At the SevenNet-l3i5 (machine-learned potential) level, Sr₂TiHfO₆ (No. 225) shows a V/N of 13.2 Å³ per atom.
At the PBE+D3(BJ) level, LiBiO2 (P4mm) (+1.5% biaxial strain in the (100) plane) shows a V/N of 13.9 Å³ per atom. In experiments on unstrained LiBiO2 (Ibam), the volume is 14.51 Å³/atom (diffraction).
At the r2SCAN level, 2H-SiC (No. 186) ((0001)-plane biaxial strain: +1%) shows a V/N of 10.6 Å³ per atom. As measured, unstrained SiC (P63mc) has a volume of 10.34 Å³/atom (diffraction).
According to PBE, LaYGa₂O₆ (No. 155) has a V/N of 11.8 Å³ per atom.
According to r2SCAN, vacancy-ordered double perovskite Rb₂PdI₆ has a V/N of 40.4 Å³ per atom. In the lab, Rb2PdI6 (Fm-3m) shows a volume of 38.87 Å³/atom (diffraction).
According to r2SCAN, CdGeO₃ (No. 167) ((0001)-plane biaxial strain: -2%) has a V/N of 10.2 Å³ per atom. Experimentally, unstrained CdGeO3 (C2/c) has a volume of 13.41 Å³/atom (diffraction).
According to non-SCC DFTB (tight binding), stishovite (SiO₂) (-3.6% axial strain in the [110] direction) has a V/N of 7.3 Å³ per atom. When unstrained SiO2 (P42/mnm) is measured, the volume is 7.77 Å³/atom (300 K, diffraction).
According to PET-OMat-S (machine-learned potential), AlWMo (No. 44) (at a pressure of 4 GPa) has a V/N of 15.4 Å³ per atom.
According to r2SCAN, HfTi₄NbC₆ (No. 156) has a V/N of 10.8 Å³ per atom.
According to rev-vdW-DF2, Al₂NP (No. 187) has a V/N of 16.7 Å³ per atom.
At the PET-OMat-S (machine-learned potential) level, Co₄Ni₄Si₃Ge (No. 6) (+2% axial strain in the [010] direction) shows a V/N of 11.1 Å³ per atom.
According to MACE-MPA-0 (machine-learned potential), NbCrSe2 (P-6m2) (remark: not the ground state) has a V/N of 22.4 Å³ per atom.
According to MACE-MPA-0 (machine-learned potential), MgZnSi₂As₄ (No. 82) (-1.2% axial strain in the [110] direction) has a V/N of 23.1 Å³ per atom.
At the PBE level, ZrHfN₂ (No. 59) (-2.25% axial strain in the [010] direction) shows a V/N of 11.7 Å³ per atom.
According to PBEsol, Au₃Zn (No. 221) has a V/N of 16.3 Å³ per atom. When Au3Zn (Cmce) is measured, the volume is 16.26 Å³/atom (diffraction).
According to PET-OMat-S+D3(BJ) (machine-learned potential), LaLuO₃ (No. 11) ((100)-plane biaxial strain: +2.4%) has a V/N of 14.5 Å³ per atom.